First-principles data

Task: estimate the r²SCAN result for MgZn6O7 (space group #44).
Answer: lattice parameter along the a axis 3.225 Å, lattice constant b 22.54 Å and lattice constant c 4.545 Å

Task: estimate the r²SCAN result for Mg substituting for Mn in Mn2Co4AlGe (space group R-3m) (1 in 8).
Answer: lattice parameter along the a axis 4.020 Å, lattice constant c 19.69 Å, mean distance between the dopant and its 8 nearest neighbours 2.512 Å and relative change in mean atomic volume 0.674 %

Task: estimate the r²SCAN result for Si substituting for Ge (site 3 of 3) in SnGe3O8 (space group Pmmm) (1 in 9).
Answer: lattice parameter along the a axis 2.941 Å, lattice constant b 6.320 Å, lattice constant c 6.386 Å, mean distance between the dopant and its 6 nearest neighbours 1.823 Å and relative change in mean atomic volume -1.346 %

Q: What does r²SCAN give for a substitutional Mn impurity at the W site (MnW) in cubic tungsten trioxide (1 in every 8 substituted)?
A: The lattice parameter along the a axis is 3.795 Å, the mean distance between the dopant and its 6 nearest neighbours is 1.893 Å and the relative change in mean atomic volume is -1.040 %.

Q: What does r²SCAN give for a rubidium-for-potassium substitution in CsKZnSn (space group Amm2, orthorhombic) (1 in 8)?
A: The lattice parameter along the a axis is 6.786 Å, the lattice constant b is 11.58 Å, the lattice constant c is 8.272 Å, the mean distance between the dopant and its 15 nearest neighbours is 4.174 Å and the relative change in mean atomic volume is 0.453 %.

Q: What does r²SCAN give for Ni2CuAgSn2 (space group #38)?
A: The lattice parameter along the a axis is 4.213 Å, the lattice constant b is 5.556 Å, the lattice constant c is 8.872 Å, the ρ_calc is 8.415 g/cc, the mean nearest-neighbour distance is 2.534 Å and the mean bond length at the Sn site for 6-fold coordination is 2.644 Å.

Q: What does r²SCAN give for Na2SrPbCl6 (space group #146)?
A: The lattice parameter along the a axis is 7.203 Å and the lattice constant c is 19.08 Å.

Q: What does r²SCAN give for antiperovskite La3InO (space group #221)?
A: The lattice parameter along the a axis is 5.084 Å.
Experimentally, it has a = 5.072 Å (X-ray powder diffraction).

Q: What does r²SCAN give for Y2Pd2Au (space group #127)?
A: The lattice parameter along the a axis is 7.515 Å, the lattice constant c is 3.736 Å, the ρ_calc is 9.249 g/cc, the mean nearest-neighbour distance is 2.805 Å and the minimum nearest-neighbour distance is 2.740 Å.

Task: estimate the r²SCAN result for a substitutional Co impurity at the Pb site (CoPb) in α-lead dioxide (1 in every 8 substituted).
Answer: lattice parameter along the a axis 4.966 Å, lattice constant b 5.923 Å, lattice constant c 5.392 Å, mean distance between the dopant and its 6 nearest neighbours 1.990 Å and relative change in mean atomic volume -3.571 %

Task: estimate the r²SCAN result for TaNbMo4P6 (space group P-6m2).
Answer: lattice parameter along the a axis 3.260 Å and lattice constant c 19.40 Å

Q: What does r²SCAN give for Y8Sb3Te4 (space group #12)?
A: The lattice parameter along the a axis is 12.22 Å, the lattice constant b is 12.24 Å and the lattice constant c is 8.636 Å.

Q: What does GGA-PBEsol give for a substitutional Cd impurity at the Pd site (Cd(Pd)) (next to 4 Cr and 8 Pd) in VCrPd6 (space group #123) (1 in every 24 substituted)?
A: The lattice parameter along the a axis is 3.869 Å, the lattice constant c is 7.636 Å, the mean distance between the dopant and its 12 nearest neighbours is 2.781 Å and the relative change in mean atomic volume is 1.022 %.

Task: estimate the r²SCAN result for Pb substituting for Mg in MgRu2Ge2 (space group I4/mmm) (1 in 5).
Answer: lattice parameter along the a axis 4.256 Å, lattice constant c 9.481 Å, mean distance between the dopant and its 18 nearest neighbours 3.257 Å and relative change in mean atomic volume 1.371 %

Task: estimate the r²SCAN result for La4In3 (space group #148).
Answer: lattice parameter along the a axis 14.84 Å, lattice constant c 6.920 Å, ρ_calc 6.794 g/cc, mean nearest-neighbour distance 3.266 Å and minimum nearest-neighbour distance 3.178 Å

Task: estimate the r²SCAN result for Cs substituting for Ba in BaSO4 (space group Pnma) (1 in 8).
Answer: lattice parameter along the a axis 9.006 Å, lattice constant b 5.502 Å, lattice constant c 7.242 Å, mean distance between the dopant and its 10 nearest neighbours 3.068 Å and relative change in mean atomic volume 2.965 %

Q: What does r²SCAN give for Y4CNS2 (space group #164)?
A: The lattice parameter along the a axis is 3.661 Å and the lattice constant c is 12.77 Å.

Q: What does GGA-PBEsol give for IrCo2Pt (space group P4/nmm)?
A: The lattice parameter along the a axis is 3.709 Å, the lattice constant c is 7.314 Å, the ρ_calc is 16.67 g/cc, the mean nearest-neighbour distance is 2.534 Å and the minimum nearest-neighbour distance is 2.504 Å.

Q: What does r²SCAN+D3(BJ) give for anorpiment (arsenic trisulfide)?
A: The lattice parameter along the a axis is 5.768 Å, the lattice constant b is 8.784 Å and the lattice constant c is 10.26 Å.
In experiments on As2S3 (P-1), a = 5.758, b = 8.717, c = 10.268 Å (single crystal, single-crystal X-ray diffraction, on the paper's own axes).

Q: What does r²SCAN give for CaPdAs (space group #38) (remark: doubtful: the k-mesh, or the interpolation on it, may be too coarse)?
A: The lattice parameter along the a axis is 4.118 Å.

Q: What does r²SCAN give for a substitutional B impurity at the O site (BO) in Sr3MgO (space group #221) (1 in every 8 substituted)?
A: The lattice parameter along the a axis is 5.365 Å, the mean distance between the dopant and its 6 nearest neighbours is 2.808 Å and the relative change in mean atomic volume is 3.447 %.

Q: What does r²SCAN give for Sn6Ge3Si (space group #8)?
A: The lattice parameter along the a axis is 7.592 Å, the lattice constant b is 4.383 Å and the lattice constant c is 18.16 Å.

Task: estimate the r²SCAN result for a substitutional Sb impurity at the Sn site (SbSn) in a sheet of HfSnPtSe6 (1 in every 4 substituted).
Answer: lattice parameter along the a axis 6.515 Å, z_max − z_min of the atomic positions 3.042 Å, mean distance between the dopant and its 6 nearest neighbours 2.745 Å and ΔA_atom/A_atom 0.532 %

Q: What does r²SCAN give for Sr2HfPtO6 (space group #12)?
A: The lattice parameter along the a axis is 9.821 Å, the lattice constant b is 5.659 Å and the lattice constant c is 5.723 Å.